First-principles data

SrFe2As2 (Sr-122) (space group I4/mmm)
functional: GGA-PBEsol
calculated bandgap energy: 0.00 eV

TaNbVC2 (space group R3m), +2.25% uniaxial strain along [0001], other dimensions held
functional: PET-OMAD-S (machine-learned potential)
ΔE vs. the undeformed cell: 7.236 meV atom⁻¹
uniaxial stress (tension positive): 8.377 GPa

InGaAlAs3 (space group P3m1)
functional: GGA-PBEsol
G_Hill: 35.08 GPa
isotropic Young's modulus in the Voigt–Reuss–Hill (VRH) scheme: 89.12 GPa
C11: 116.3 GPa
C12: 40.20 GPa
C13: 34.74 GPa

SnGe3 (space group P-4m2), uniaxial strain ∥ [110]: +1%
functional: GGA-PBE
calculated bandgap energy: 0.00 eV

CdSn3O4, sheet, at the lattice parameters of MgSn3O4
functional: GGA-PBEsol
remark: doubtful
electron affinity: 3.88 eV

Cd3Bi2S2Cl8 (space group C2/m)
functional: r2SCAN+D3(BJ)
volume per atom: 26.0 A^3/atom

PbSi2C2Sn (space group P3m1)
functional: MS2
average DOS within approximately ±0.2 eV of the Fermi level: 0.284 states/eV per atom

Ge5Si6 (space group C2/c), pressure: 6 GPa
functional: GGA-PBE
average DOS within approximately ±0.4 eV of the Fermi level: 0.390 states/eV per atom

Ga5N2As3 (space group Imm2), pressure: 12 GPa
functional: HSE
calculated bandgap energy: 0.00 eV

BaSrHf2O6 (space group P4/mmm), uniaxial ε_[001] = +1%, ε_⊥ = 0
functional: GGA-PBE
remark: doubtful
hole conductivity effective mass (directional harmonic mean): 1.287 m₀

pyrochlore lutetium hafnate (space group Fd-3m)
functional: PBE0
calculated bandgap energy: 4.90 eV

Ag2CuGa (space group P4/mmm), at 16 GPa
functional: GGA-PBEsol
average DOS within approximately ±0.2 eV of the Fermi level: 0.281 states/eV per atom

Pb2TiSnO6 (space group P4mm), uniaxial ε_[110] = +2%, ε_⊥ = 0
functional: DFT-LDA
remark: doubtful: it relaxed to a cell whose proportions differ from the given one's by over 8%
ΔE vs. the undeformed cell: 4.408 meV atom⁻¹
uniaxial stress (tension positive): 5.419 GPa

BAlN2 (space group P-4m2)
functional: PET-OMat-S (machine-learned potential)
volume per atom: 8.2 A^3/atom

SnSi7 (space group P-43m)
functional: GFN1-xTB (tight binding)
G_Hill: 39.57 GPa
isotropic Young's modulus in the Voigt–Reuss–Hill (VRH) scheme: 102.8 GPa
C11: 124.5 GPa
C12: 65.49 GPa
C44: 48.14 GPa
Hill-averaged Poisson ratio: 0.299

Mg3CdO4 (space group Pm-3m), biaxially strained by -1.5% in the (111) plane
functional: r²SCAN
electron band mass: 0.29 m₀

rock-salt cesium fluoride, +4.5% biaxial strain in (001), no Poisson relaxation
functional: GGA-PBEsol
softest optical mode frequency at q = 0 (negative if unstable): 62.98 cm^-1
mean high-frequency relative permittivity: 2.302
n_avg (long-wavelength limit, mean over directions): 1.517
n_e − n_o: 0.013
experiment: unstrained CsF (Fm-3m): electronic permittivity = 2.16 (293 K); unstrained CsF (cubic, Fm-3m): refractive index = 1.472 (single crystal, at 1000 nm, 298 K)

CoSi (space group Fm-3m)
functional: GFN1-xTB (tight binding)
structural energy difference relative to the P213 form: 138.7 meV atom⁻¹

SrCaSn2O6 (space group Fm-3m)
functional: HSE
calculated minimum direct band gap: 3.392 eV

SnGeSi2O8 (space group Pmmm), under +1.5% shear between [100] and [001]
functional: GGA-PBE
hole conductivity effective mass (directional harmonic mean): 1.537 m₀
ΔE vs. the undeformed cell: 0.726 meV atom⁻¹
stress in shear: 1.600 GPa

Ba3ZrSn2O9 (space group P4/mmm)
functional: rigid-ion Morse (force field)
G_Hill: 97.13 GPa
isotropic Young's modulus in the Voigt–Reuss–Hill (VRH) scheme: 243.0 GPa
C11: 306.7 GPa
C12: 91.28 GPa
C13: 92.73 GPa
C33: 298.1 GPa

In3As2Sb (space group I-4m2)
functional: DFT-LDA
heat of formation: -0.14 eV per atom

BaPbZr2O6 (space group Pmm2)
functional: GGA-PBEsol
bulk modulus K: 145 GPa

TiSe (titanium monoselenide) (space group Pm-3m)
functional: GGA-PBE
average DOS within approximately ±0.4 eV of the Fermi level: 0.654 states/eV per atom

ZnO (zinc(II) oxide)
functional: DFT-LDA
calculated minimum direct band gap: 0.708 eV
experiment: band gap = 3.2 eV (300 K)

TiWAl6 (space group C2/m), uniaxial strain ∥ [010]: +3%
functional: EAM (force field)
remark: doubtful: it relaxed to a cell whose proportions differ from the given one's by over 8%
volume per atom: 17.0 A^3/atom

WSe3 (space group P21/c)
functional: PET-OMAD-S (machine-learned potential)
softest optical mode frequency at q = 0 (negative if unstable): 30.18 cm^-1

ScMn2 (space group P6_3/mmc)
functional: DFT-LDA
volume per atom: 12.9 A^3/atom

ScSbSeTe2 (space group Cm)
functional: GGA-PBEsol
hole conductivity effective mass (directional harmonic mean): 0.240 m₀

Co3Ni4Cu3 (space group P3m1), -2% biaxial strain in the (0001) plane
functional: EAM (force field)
ΔE vs. the undeformed cell: 10.67 meV atom⁻¹
⟨σ_∥⟩ (tension positive): -7.962 GPa

wurtzite MgTe (space group P63mc), -3.6% biaxial strain in the (0001) plane
functional: GGA-PBEsol
ΔE vs. the undeformed cell: 16.70 meV atom⁻¹
⟨σ_∥⟩ (tension positive): -2.276 GPa

LiAlNb2O6 (space group Pmm2)
functional: r²SCAN
crystallographic density D_x: 4.548 g/cm³
mean nearest-neighbor separation: 1.848 Å
length of lattice vector a: 2.973 Å
unit-cell edge length b: 9.645 Å
length of lattice vector c: 4.020 Å
average distance from the Nb site to its 4 nearest neighbors: 1.976 Å